Computed values

Crystal; Symmetry; experimental value; Method; Result
BaLa₂O₄; No. 1; -; HSEsol; "calculated min. direct gap 4.54 eV; bandgap calculated with spin–orbit coupling (SOC) 4.52 eV; calculated density 5.70 g cm⁻³; energy relative to the most stable decomposition products 46 meV atom⁻¹"
Li₂BiTaO₆; No. 7; -; HSE06; "calculated min. direct gap 2.36 eV; bandgap calculated with spin–orbit coupling (SOC) 2.37 eV"
Ga₄Sb₃As; No. 215; GaAs0.25Sb0.75 (alloy, F-43m): band gap = 0.68 eV (polycrystal, 300 K, optical); HSE06; calculated min. direct gap 0.71 eV
CaSe; P63/mmc; "CaSe (NaCl structure, Fm-3m): smallest direct gap = 4.9 eV (2 K, at X); CaSe (phase not stated): band gap = 3.85 eV (2 K, indirect, X-Γ)"; HSE06; "calculated min. direct gap 4.02 eV; bandgap calculated with spin–orbit coupling (SOC) 2.94 eV"
Ti₃O₃N₂; No. 63; -; HSE06; "calculated min. direct gap 2.90 eV; calculated density 4.03 g cm⁻³; energy relative to the most stable decomposition products 13 meV atom⁻¹"
scandium aluminate perovskite; No. 62; density = 4.28 g/cm³ (perovskite); HSE06; "calculated min. direct gap 6.78 eV; calculated density 4.30 g cm⁻³; energy relative to the most stable decomposition products 26 meV atom⁻¹"
Ga₃BSe₆; No. 157; -; HSE06; calculated min. direct gap 1.23 eV
Cu2BeGeS4; I-42m; -; HSE06; "calculated min. direct gap 1.65 eV; bandgap calculated with spin–orbit coupling (SOC) 1.54 eV"
orthorhombic perovskite sodium zinc fluoride; -; -; HSE06; "calculated min. direct gap 6.30 eV; calculated density 4.07 g cm⁻³; energy relative to the most stable decomposition products -10 meV atom⁻¹"
NaAg₁₆Hg₆RuSi₈O₃₂; No. 5; -; HSE06; calculated min. direct gap 1.49 eV
magnesium niobate (MgNb₂O₆); No. 141; "MgNb2O6 (Pbcn): optical gap = 4.2 eV (single crystal, 15 K, optical absorption edge); MgNb2O6 (columbite, Pbcn): density = 5.04 g/cm³"; HSE06; "calculated min. direct gap 3.70 eV; calculated density 4.45 g cm⁻³; energy relative to the most stable decomposition products 48 meV atom⁻¹"
Lu2SiO5; P21/c; Lu2SiO5 (C2/c): optical gap = 6.6 eV (8 K); HSE06; calculated min. direct gap 6.71 eV
LaAlN₂; No. 129; -; HSE06; calculated min. direct gap 1.43 eV
Ca5Si2O8(CO3); P21/c; -; HSE06; calculated min. direct gap 6.42 eV
LuScCl₆; No. 148; -; HSE06; calculated min. direct gap 5.19 eV
Mg₂RuBr₆; No. 148; -; HSE06; "calculated min. direct gap 3.35 eV; bandgap calculated with spin–orbit coupling (SOC) 3.30 eV"